At the r²SCANh level, R-diniobium pentoxide shows a volume per atom of 13.9 Å³ per atom. When it is measured, the volume is 14.64 Å³/atom (diffraction).
According to r²SCAN, LiTh2S3 in P-3m1 has a volume per atom of 22.4 Å³ per atom.
According to r²SCAN+U, V<sub>5</sub>O<sub>6</sub>(BO<sub>3</sub>) in Cmc2<sub>1</sub> has a volume per atom of 13.0 Å³ per atom.
At the r²SCAN+rVV10 level, CdBeSe<sub>2</sub> in I-42d shows a volume per atom of 21.9 Å³ per atom.
According to HSE, Cu<sub>2</sub>GaBS<sub>4</sub> in I-4 has a volume per atom of 16.5 Å³ per atom.
According to r²SCAN, LaRhGa<sub>2</sub> in Cmmm has a volume per atom of 20.8 Å³ per atom.
According to r²SCAN, AgCrF<sub>6</sub> in P-1 has a volume per atom of 12.9 Å³ per atom.
According to optB88-vdW, Hf<sub>3</sub>Ni<sub>3</sub>Sb<sub>4</sub> in I-43d has a volume per atom of 18.8 Å³ per atom.
At the r²SCAN level, Zr4AlSnC2 in P-6m2 shows a volume per atom of 17.7 Å³ per atom.
At the rev-vdW-DF2 level, GeSbS in C2/m shows a volume per atom of 27.1 Å³ per atom.
At the r²SCAN level, Sc<sub>5</sub>AsS<sub>4</sub> in Immm shows a volume per atom of 18.2 Å³ per atom.
According to r²SCANh, scheelite-type strontium molybdate(VI) has a volume per atom of 14.6 Å³ per atom. Measurements on it find a volume of 14.71 Å³/atom (diffraction).
At the r²SCAN level, Mg<sub>2</sub>HfZr<sub>2</sub> in I4/mmm shows a volume per atom of 22.6 Å³ per atom.
At the r²SCAN level, CsBaBi<sub>2</sub> in P4/mmm shows a volume per atom of 45.6 Å³ per atom.
At the HSE level, Sc<sub>3</sub>AsTe<sub>3</sub> in P2<sub>1</sub>/m shows a volume per atom of 27.3 Å³ per atom.
At the HSE level, BiCd<sub>4</sub>O(BO<sub>3</sub>)<sub>3</sub> in Cm shows a volume per atom of 12.3 Å³ per atom. In the lab, it shows a volume of 12.21 Å³/atom (293 K, diffraction).
According to r²SCAN, CuMnHfS4 in Imma has a volume per atom of 19.1 Å³ per atom.
At the r²SCAN+rVV10 level, Ta7W in R-3m shows a volume per atom of 17.6 Å³ per atom.
According to r²SCAN, BeHfTe in P4/nmm has a volume per atom of 22.1 Å³ per atom.
At the r²SCAN+U level, BiNiO(AsO<sub>4</sub>) in P-1 shows a volume per atom of 13.1 Å³ per atom. In the lab, BiNiO(AsO4) (P-1) shows a volume of 12.98 Å³/atom (diffraction).
According to r²SCAN, Ca<sub>2</sub>Pd<sub>3</sub>Bi<sub>4</sub> in I4/mmm has a volume per atom of 25.5 Å³ per atom.
At the r²SCAN level, SrBiMn<sub>2</sub>O<sub>6</sub> in I4mm shows a volume per atom of 11.6 Å³ per atom.
At the r²SCAN+U level, SnV<sub>3</sub>O<sub>8</sub> in P1 shows a volume per atom of 10.3 Å³ per atom.
According to r²SCAN, CaAu<sub>5</sub>Zn in I-4m2 has a volume per atom of 18.9 Å³ per atom.
According to r²SCAN, La<sub>3</sub>Re<sub>2</sub>O<sub>10</sub> in C2/m has a volume per atom of 13.3 Å³ per atom. Measurements on it find a volume of 13.31 Å³/atom (diffraction).
At the r²SCAN level, Sc<sub>6</sub>As<sub>5</sub>Te in C2/m shows a volume per atom of 21.3 Å³ per atom.
At the r²SCAN level, Sm2PdAs2 in P63/mmc shows a volume per atom of 23.2 Å³ per atom.
At the GGA-PBEsol level, TiNi<sub>2</sub> in Fd-3m shows a volume per atom of 12.1 Å³ per atom.
According to r²SCAN+rVV10, HfZr<sub>2</sub>N<sub>4</sub> in Cmc2<sub>1</sub> (without spin polarization) has a volume per atom of 12.1 Å³ per atom.
According to r²SCAN, La<sub>2</sub>Pd<sub>2</sub>Al in C2/c has a volume per atom of 23.2 Å³ per atom.
According to GGA-PBEsol, AlTi<sub>2</sub>V<sub>2</sub>N<sub>3</sub> in P6<sub>3</sub>/mmc has a volume per atom of 10.5 Å³ per atom.
At the r²SCAN+U level, Na2CuP2O7 in C2/c shows a volume per atom of 12.7 Å³ per atom. Experimentally, it has a volume of 12.77 Å³/atom (diffraction).